Computed values

We ran HSE06@PBE on a two-dimensional crystal of HgSbSeS2 (+1.6% equibiaxial in-plane strain) and found that its calculated smallest direct gap is 1.990 eV. When Ga3AsP2O12 (C2) (-0.8% isotropic strain within the (001) plane) is calculated with HSE06@PBE, the calculated smallest direct gap is 5.939 eV. When InAl2P3 (I-4m2) is calculated with PBEsol, the calculated smallest direct gap is 1.682 eV. We ran r2SCAN0 on cubic perovskite magnesium metastannate and found that its calculated smallest direct gap is 4.933 eV. As measured, MgGeN2 (Pna21) has a band gap of 4.28 eV (film, optical transmittance). When MgGeN2 (magnesium germanium nitride) (Ima2) is calculated with MS2, the calculated smallest direct gap is 0.228 eV. We ran LDA (VWN) on SnSiO4 (Cmmm) (-2% isotropic strain within the (001) plane) and found that its calculated smallest direct gap is 2.403 eV. We ran r2SCAN on In2GaSb3 (Cc) (+1% biaxial strain in the (010) plane) (remark: doubtful: the gap is so narrow that the bands may be crossed or inverted) and found that its calculated smallest direct gap is 0.036 eV. When Mg3ZnO4 (Pm-3m) (+1.2% uniaxial strain along [111]) is calculated with PBE, the calculated smallest direct gap is 3.368 eV. When Sr2ZrTiO6 (I4/m) is calculated with PBE+U, the calculated smallest direct gap is 2.843 eV. When a sheet of HfSSe (+1% biaxial strain in its plane) is calculated with HSE06@PBE, the calculated smallest direct gap is 2.613 eV. We ran PBE on K2SeBr6 (potassium hexabromoselenate) (Fm-3m) (+1% biaxial strain in (001), no Poisson relaxation) and found that its calculated smallest direct gap is 1.974 eV. When SnGeSi4 (Cm) is calculated with r2SCAN (remark: doubtful: the gap is so narrow that the bands may be crossed or inverted), the calculated smallest direct gap is 0.119 eV. When MgCuP (Pnma) (+3% shear strain between [100] and [001]) is calculated with HSE06, the calculated smallest direct gap is 1.438 eV. We ran LDA on K2BiAsSnS6 (P3) and found that its calculated smallest direct gap is 1.638 eV. Experimentally, FeSi (P213) has a smallest direct gap of 0.07 eV (cubic FeSi (B20), single crystal, 7 K, spectroscopic ellipsometry). When epsilon-FeSi (P213) is calculated with HSE06 (remark: doubtful: the step to a band edge, which was taken from another method's bands, may not hold here), the calculated smallest direct gap is 1.428 eV. We ran HSE03 on Sc5YN6 (P2/m) and found that its calculated smallest direct gap is 0.685 eV. Experiment gives BP (F-43m) a smallest direct gap of 4.25 eV (film, photo- and electroreflectance). When wurtzite boron phosphide (at a pressure of 10 GPa) is calculated with r2SCAN, the calculated smallest direct gap is 2.914 eV. We ran TASK on In3GaTe4 (P3m1) (-3% biaxial strain in the (0001) plane) and found that its calculated smallest direct gap is 1.823 eV. When GeSi2N4 (Pm) is calculated with PBE0@PBE, the calculated smallest direct gap is 5.914 eV. We ran PBE+D3(BJ) on AuBiAsBr (R3m) and found that its calculated smallest direct gap is 0.897 eV. When LaScAl2O6 (Imm2) is calculated with PBEsol, the calculated smallest direct gap is 3.699 eV. In the lab, LaLuO3 (Pnma) shows an optical gap of 5.6 eV (at an unstated temperature, on a single crystal). When LaLuO3 (lanthanum lutetium oxide) (P3m1) (+1% isotropic strain within the (0001) plane) is calculated with HSE06@PBE, the calculated smallest direct gap is 6.245 eV. When CsLiSnN2 (P-4m2) is calculated with PBE0@PBE, the calculated smallest direct gap is 2.513 eV. In the lab, MgZn2O3 (alloy, P63mc) shows a band gap of 3.99 eV (film, optical transmission). When MgZn2O3 (Imm2) (shear strain of +5.4% between the [001] and [100] directions) is calculated with r2SCAN, the calculated smallest direct gap is 1.837 eV. We ran PBE on ZrGeO4 (zirconium germanate) (P2_1) and found that its calculated smallest direct gap is 3.435 eV. We ran HSE06@PBE on CsKH6SnO6 (R3) and found that its calculated smallest direct gap is 5.525 eV. As measured, GaAlO3 (alloy, R-3c) has a band gap of 6.45 eV (film, XPS energy-loss onset). When GaAlO3 (R3c) is calculated with PBEsol, the calculated smallest direct gap is 3.972 eV. We ran HSE03 on ScGe2SbTe5 (P3m1) (-0.75% isotropic strain within the (0001) plane) and found that its calculated smallest direct gap is 0.591 eV. When alpha-GeTe (R3m) is calculated with PW91, the calculated smallest direct gap is 0.764 eV. We ran PBE+D3(BJ) on NaAgLi2H8N4 (C2) (+3.6% uniaxial strain along [001]) and found that its calculated smallest direct gap is 2.884 eV. When HfZrSnSiO8 (Pmmm) (shear strain of +6.75% between the [010] and [100] directions) is calculated with r2SCAN, the calculated smallest direct gap is 2.235 eV. In experiments on CdZn3O4 (alloy, P63mc), the band gap is 2.46 eV (film, near-band-edge luminescence). We ran PBE+D3 on CdZn3O4 (Cm) (-2% isotropic strain within the (100) plane) and found that its calculated smallest direct gap is 0.319 eV.